## ordered Ga$_{0.5}$Al$_{0.5}$P$_{0.5}$Sb$_{0.5}$(11$\bar{2}$0) (No. 156), 8.2 Å film
HSE06+D3(BJ) results
calculated smallest direct gap: 1.934 eV

## MgCdTe2 (P3m1), As substituting for Te (next to 3 Cd and 1 Mg), 1 in 18
DFT-r2SCAN results
calculated max. energy gap near E$_F$: 1.700 eV
calculated E$_{LUMO}$ − E$_{HOMO}$: 0.000 eV

## Pt$_3$Au$_2$Cu(100) (No. 12), 8.5 Å film
DFT-PBEsol results
surface energy: 1.91 J/m²

## Cd3Hg3S3TeSe2 (P31m), (10-10) surface, 6.4 Å film
DFT-PBEsol results
surface energy: 0.25 J/m²

## ordered Ge$_{0.75}$Si$_{0.25}$(100) (No. 115), 13.9 Å film, hydrogen-capped
DFT-PBEsol results
calculated smallest direct gap: 0.755 eV

## HfTiSi2 (P21/m), As substituting for Si (next to 4 Hf, 2 Si and 3 Ti), 1 in 16
DFT-PBEsol results
remark: doubtful: it includes the strain energy of another functional's geometry
substitution energy: 0.53 eV

## RbAgO (No. 139), Co-for-Ag substitution (Co$_{Ag}$), 1 in 12
DFT (LDA) results
remark: doubtful
total magnetization of the cell: 2 μB

## TaV (Cmmm), (100) surface, 4.8 Å film
DFT-PBEsol results
density of states N(E) averaged over approximately E$_F$ ± 0.2 eV: 0.977 states/eV per atom

## brookite titanium(IV) oxide(010) (No. 61), 4.6 Å film
PET-OMat-S+D3(BJ) (machine-learned potential) results
surface energy: 0.99 J/m²
experiment: TiO2 (brookite, Pbca): mean surface energy 1 J/m² (calorimetry)

## PbSiAs$_2$ (No. 160), 2D slab, 2 layers
DFT-PBE results
remark: doubtful
electron work function: 3.68 eV

## Na3YCl6 (R-3)
DFT-PBEsol results
unit cell dimension a: 7.033 Å
unit-cell parameter c: 18.50 Å
density: 2.330 g/cm3
average nearest-neighbor distance: 2.666 Å
shortest nearest-neighbor distance: 2.621 Å
experiment: a = 6.973, c = 18.684 Å (diffraction structure refinement)

## HgSnCO (R3m)
DFT-PBE results
average volume per atom: 17.2 Å³ per atom

## Hf2S3Se (Cm), sheet, 2 layers
PBEsol+D3(BJ) results
electron affinity (EA): 5.27 eV

## monoclinic CoO4Zn3 (Pm), boron atom occupying a zinc lattice site (site 3 of 3), 1/12 substitution
DFT-PBEsol results
unit cell dimension a: 5.137 Å
unit cell dimension b: 3.150 Å
unit-cell parameter c: 5.539 Å
mean dopant–neighbour distance over the 4 closest atoms: 1.513 Å
change in average atomic volume: -4.015 %

## Bi$_3$SbTe$_6$ (No. 6), 2D slab, 2 layers
r2SCAN+D3(BJ) results
average electron effective mass: 0.10 mₑ

## SnSi$_2$C$_3$ (No. 44)
DFT (LDA) results
density of states N(E) averaged over approximately E$_F$ ± 0.2 eV: 0.272 states/eV per atom

## ordered CrP$_{0.5}$As$_{0.5}$ (No. 31)
PET-OMat-S (machine-learned potential) results
lowest optical-branch frequency at the BZ center (negative for an imaginary mode): 146.7 cm^-1

## ordered WS$_{0.5}$Se$_{1.5}$ (No. 31), neutral S-on-W antisite (S$_{W}$) (next to 6 Se), 24-atom cell
PBE+D3(BJ) results
mean outward relaxation of the nearest neighbours around the defect: 0.150 Å
max. displacement of host atoms: 0.552 Å

## ScInGa$_2$O$_6$ (No. 164), Ge-for-Ga substitution (Ge$_{Ga}$), 1 in 6
PET-OMat-S (machine-learned potential) results
substitution energy: 1.37 eV

## YPtZn (No. 107)
DFT-PBEsol results
bulk modulus K: 113 GPa

## CoCu (No. 12)
vdW-DF-cx results
magnetization M: 0.76 μB per atom

## GeC (germanium carbide) (No. 156)
DFT-r2SCAN results
calculated max. energy gap near E$_F$: 2.151 eV
calculated E$_{LUMO}$ − E$_{HOMO}$: 2.151 eV

## ordered Sn$_{0.125}$Ge$_{0.25}$Si$_{0.625}$ (No. 160), In-for-Sn substitution (In$_{Sn}$), 1 in 4
PBE+rVV10L results
remark: doubtful
total magnetization of the cell: 0.009 μB
maximum local spin moment: 0.001 μB

## NaBaP (P-62m)
MACE-MPA-0 (machine-learned potential) results
formation enthalpy: -0.79 eV atom⁻¹

## chalcopyrite copper gallium ditelluride (No. 122), neutral Te-on-Cu antisite (Te$_{Cu}$), 32-atom cell
DFT-PBE results
calculated E$_{LUMO}$ − E$_{HOMO}$: 0.000 eV

## SnGe$_4$Si$_7$ (No. 1), As-for-Ge substitution (As$_{Ge}$) (site 1 of 4), 1 in 8
DFT-r2SCAN results
calculated max. energy gap near E$_F$: 0.463 eV
calculated E$_{LUMO}$ − E$_{HOMO}$: 0.000 eV

## Y$_3$Sc$_4$N$_7$ (No. 160), Al-for-Y substitution (Al$_{Y}$) (site 3 of 3), 1 in 9
HSE06+D3(BJ) results
calculated max. energy gap near E$_F$: 1.002 eV
calculated E$_{LUMO}$ − E$_{HOMO}$: 1.002 eV

## PtPd(110) (No. 141), 8.4 Å film
DFT-PBE results
calculated energy gap: 0.00 eV

## RbTlCl$_3$ (No. 225)
DFT-PBEsol results
average volume per atom: 33.2 Å³ per atom

## rhombohedral elemental bismuth (No. 166)
DFT-PBEsol results
unit cell dimension a: 4.519 Å
unit-cell parameter c: 11.74 Å
density: 10.03 g/cm3
average nearest-neighbor distance: 3.074 Å
average nearest-neighbor distance around Bi (CN = 6): 3.272 Å
experiment: a = 4.546 Å (rhombohedral), density 9.8 g/cm³ (native bismuth)

## LiAlO2 (P41212), (001) surface, 11.0 Å film
DFT (LDA) results
ionization energy: 6.65 eV

## In$_2$ScGa$_3$N$_6$ (No. 8)
DFT (LDA) results
remark: doubtful: it includes the strain energy of another functional's geometry
formation enthalpy: -0.76 eV atom⁻¹